DFT results

At the r²SCAN level, SrZr4Se8 (space group R-3m, #166) shows a resistivity ρa at T = 300 K of 77 μΩ·cm and a resistivity ρc at T = 300 K of 760 μΩ·cm.
According to PBEsol+SOC, Sc3PtGa5 (space group P-62m, #189) has a resistivity ρa at T = 300 K of 33 μΩ·cm and a resistivity ρc at T = 300 K of 21 μΩ·cm.
At the r²SCAN level, DyCuGe (space group P63mc, #186) shows a resistivity ρa at T = 300 K of 28 μΩ·cm and a resistivity ρc at T = 300 K of 91 μΩ·cm.
At the r²SCAN level, Ti3Ni4Zn (space group R-3m, #166) shows a resistivity ρa at T = 300 K of 95 μΩ·cm and a resistivity ρc at T = 300 K of 120 μΩ·cm.
According to r²SCAN, γ-MoC has a resistivity ρa at T = 300 K of 7.8 μΩ·cm and a resistivity ρc at T = 300 K of 10 μΩ·cm. Experiment gives MoC (hexagonal) a resistivity of 50 μΩ cm.
At the GGA-PBEsol level, FePt5 (space group Cmmm, #65) shows a resistivity ρa at T = 300 K of 11 μΩ·cm, a ρb(300 K) of 17 μΩ·cm and a resistivity ρc at T = 300 K of 14 μΩ·cm.
At the PBEsol+SOC level, Ta4N5 (space group I4/m) shows a resistivity ρa at T = 300 K of 70 μΩ·cm and a resistivity ρc at T = 300 K of 19 μΩ·cm.
According to r²SCAN, YNi2B2C (space group I4/mmm, #139) has a resistivity ρa at T = 300 K of 31 μΩ·cm and a resistivity ρc at T = 300 K of 43 μΩ·cm. In the lab, YNi2B2C (I4/mmm) shows a resistivity of 50 μΩ cm (polycrystal, 300 K, four-probe) and a resistivity of 36 μΩ cm (single crystal, 300 K).
At the PBEsol+SOC level, Hf6RhSb2 (space group P-62m, #189) shows a resistivity ρa at T = 300 K of 130 μΩ·cm and a resistivity ρc at T = 300 K of 20 μΩ·cm.
At the r²SCAN level, TiNbCu4 (space group Immm, #71) shows a resistivity ρa at T = 300 K of 29 μΩ·cm, a ρb(300 K) of 13 μΩ·cm and a resistivity ρc at T = 300 K of 31 μΩ·cm.
According to PBEsol+SOC, SrPtSi3 (space group I4mm, #107) has a resistivity ρa at T = 300 K of 20 μΩ·cm and a resistivity ρc at T = 300 K of 28 μΩ·cm.
According to PBEsol+SOC, Hf5Ge3 (space group P63/mcm) has a resistivity ρa at T = 300 K of 56 μΩ·cm and a resistivity ρc at T = 300 K of 24 μΩ·cm. When it is measured, the resistivity is 127.7 μΩ cm.
At the PBEsol+SOC level, Y3Ir2In3 (space group P-62m, #189) shows a resistivity ρa at T = 300 K of 85 μΩ·cm and a resistivity ρc at T = 300 K of 46 μΩ·cm.
At the r²SCAN level, NdCuAl3 (space group I4mm, #107) shows a resistivity ρa at T = 300 K of 10 μΩ·cm and a resistivity ρc at T = 300 K of 17 μΩ·cm.
According to r²SCAN, Ca3AuIn3Ge2 (space group P-62m, #189) has a resistivity ρa at T = 300 K of 25 μΩ·cm and a resistivity ρc at T = 300 K of 22 μΩ·cm.
According to r²SCAN, HfVSi (space group P4/nmm, #129) has a resistivity ρa at T = 300 K of 12 μΩ·cm and a resistivity ρc at T = 300 K of 28 μΩ·cm.
At the r²SCAN level, CaPd5As2 (space group Immm, #71) shows a resistivity ρa at T = 300 K of 92 μΩ·cm, a ρb(300 K) of 63 μΩ·cm and a resistivity ρc at T = 300 K of 73 μΩ·cm.
According to r²SCAN, Hf3AlN (space group Cmcm, #63) has a resistivity ρa at T = 300 K of 15 μΩ·cm, a ρb(300 K) of 120 μΩ·cm and a resistivity ρc at T = 300 K of 40 μΩ·cm.
According to r²SCAN, CaCu5-type SrPt5 has a resistivity ρa at T = 300 K of 20 μΩ·cm and a resistivity ρc at T = 300 K of 14 μΩ·cm.
At the GGA-PBEsol level, FeGe2 (space group I4/mcm, #140) shows a resistivity ρa at T = 300 K of 38 μΩ·cm and a resistivity ρc at T = 300 K of 75 μΩ·cm. As measured, it has a resistivity of 72 μΩ cm (single crystal, in the basal plane, 295 K, AC resistance bridge) and a resistivity of 140 μΩ cm (single crystal, along c, 295 K).
At the r²SCAN level, DyCuPb (space group P63mc, #186) shows a resistivity ρa at T = 300 K of 21 μΩ·cm and a resistivity ρc at T = 300 K of 62 μΩ·cm.
At the PBEsol+SOC level, Y3IrPt2Sn3 (space group P-62m, #189) shows a resistivity ρa at T = 300 K of 49 μΩ·cm and a resistivity ρc at T = 300 K of 16 μΩ·cm.
According to r²SCAN, NdNiSi2 (space group Cmcm, #63) has a resistivity ρa at T = 300 K of 18 μΩ·cm, a ρb(300 K) of 34 μΩ·cm and a resistivity ρc at T = 300 K of 16 μΩ·cm.
According to r²SCAN, CaCoIrSi2 (space group I-4m2, #119) has a resistivity ρa at T = 300 K of 14 μΩ·cm and a resistivity ρc at T = 300 K of 8.8 μΩ·cm.